Computed values

* LaYGaIn (F-43m): r2SCAN electron-phonon coupling constant λ 0.331, electrons' mean free path at 300 K 8.059 nm
* TiMoN2 (Pmmn): r2SCAN electron-phonon coupling constant λ 0.158, electrons' mean free path at 300 K 14.68 nm
* RhCuAl2 (Fm-3m): r2SCAN electron-phonon coupling constant λ 0.503, electrons' mean free path at 300 K 9.890 nm
* Cu3Si (tricopper silicide) (Pmmm): PBEsol electron-phonon coupling constant λ 0.374, electrons' mean free path at 300 K 12.32 nm
* MgTiPtCu (F-43m), at the lattice parameters of MgTiPtPd: PBEsol electron-phonon coupling constant λ 0.575, electrons' mean free path at 300 K 2.432 nm
* PtPd6Ag (Fm-3m), on the lattice of PtPd6Cu: PBEsol electron-phonon coupling constant λ 0.262, electrons' mean free path at 300 K 8.619 nm
* ScHf3N4 (Pm-3m): PBEsol electron-phonon coupling constant λ 0.524, electrons' mean free path at 300 K 8.139 nm
* WVGeSi3 (Cm): r2SCAN electron-phonon coupling constant λ 0.213, electrons' mean free path at 300 K 10.88 nm
* PtNiCu2Al4 (Pmmm): r2SCAN electron-phonon coupling constant λ 0.324, electrons' mean free path at 300 K 17.68 nm
* rock-salt tantalum carbide (Fm-3m), -1.6% biaxial strain parallel to (110): r2SCAN electron-phonon coupling constant λ 0.917, electrons' mean free path at 300 K 4.069 nm [experiment: unstrained TaC (rock salt, Fm-3m): electron–phonon coupling constant = 0.65 (powder, by McMillan's formula, specific heat and Tc with McMillan formula)]
* Ti2WSi6 (C222): r2SCAN electron-phonon coupling constant λ 0.229, electrons' mean free path at 300 K 15.57 nm
* MnP-type vanadium monosulfide: PBEsol electron-phonon coupling constant λ 0.719, electrons' mean free path at 300 K 1.825 nm
* MgSnCu4 (F-43m): PBEsol electron-phonon coupling constant λ 0.143, electrons' mean free path at 300 K 25.10 nm
* Hf2MoPt (Fm-3m): PBEsol electron-phonon coupling constant λ 0.137, electrons' mean free path at 300 K 18.95 nm
* HfZrO (P3m1), [0001]–[1-100] shear strain: +2.4%: PBEsol (remark: doubtful: the k-mesh, or the interpolation on it, may be too coarse) electron-phonon coupling constant λ 0.353, electrons' mean free path at 300 K 7.357 nm
* ordered BaSi0.5Ge0.5 (Amm2): PBEsol (remark: doubtful) electron-phonon coupling constant λ 0.205, electrons' mean free path at 300 K 8.295 nm
* PdAg7 (Fm-3m), at the lattice parameters of PdZn7: r2SCAN electron-phonon coupling constant λ 0.060, electrons' mean free path at 300 K 103.4 nm
* AgTaPt2 (Pmm2): r2SCAN electron-phonon coupling constant λ 0.497, electrons' mean free path at 300 K 6.605 nm
* CuIn (P-1), at the lattice parameters of AuIn: PBEsol electron-phonon coupling constant λ 0.806, electrons' mean free path at 300 K 6.515 nm
* AlTiZnGa (Pmmm): r2SCAN electron-phonon coupling constant λ 0.159, electrons' mean free path at 300 K 20.72 nm
* Zr3TaC4 (Cmmm): r2SCAN electron-phonon coupling constant λ 0.419, electrons' mean free path at 300 K 9.285 nm
* BaSrZn (F-43m): r2SCAN electron-phonon coupling constant λ 1.063, electrons' mean free path at 300 K 1.595 nm
* CaYCdAg (F-43m): r2SCAN electron-phonon coupling constant λ 0.365, electrons' mean free path at 300 K 6.733 nm
* BaSrTa2O6 (P4/mmm), +3.6% shear strain between [001] and [110]: r2SCAN electron-phonon coupling constant λ 0.237, electrons' mean free path at 300 K 15.30 nm
* Zn3Al (Pm-3m): PBEsol electron-phonon coupling constant λ 0.491, electrons' mean free path at 300 K 14.44 nm
* Sc2IrCu (Fm-3m): PBEsol electron-phonon coupling constant λ 0.279, electrons' mean free path at 300 K 8.525 nm
* PdPtSi2 (Pmn21): r2SCAN electron-phonon coupling constant λ 0.361, electrons' mean free path at 300 K 9.160 nm
* infinite-layer SrCuO2 (P4/mmm), uniaxial strain ∥ [110]: +2.4%: r2SCAN electron-phonon coupling constant λ 0.168, electrons' mean free path at 300 K 16.61 nm
* Sc3S4 (I4/mmm), -1.6% biaxial strain parallel to (100): PBEsol electron-phonon coupling constant λ 0.242, electrons' mean free path at 300 K 10.95 nm
* Ti2C (dititanium carbide) (Pnnm), at the lattice parameters of Sc2C: r2SCAN electron-phonon coupling constant λ 0.724, electrons' mean free path at 300 K 1.662 nm
* LaCuGaAl2 (Imm2), at the lattice parameters of LaPdGaAl2: PBEsol electron-phonon coupling constant λ 0.270, electrons' mean free path at 300 K 12.48 nm
* TiCu2Ga (Fm-3m): PBEsol electron-phonon coupling constant λ 0.323, electrons' mean free path at 300 K 6.088 nm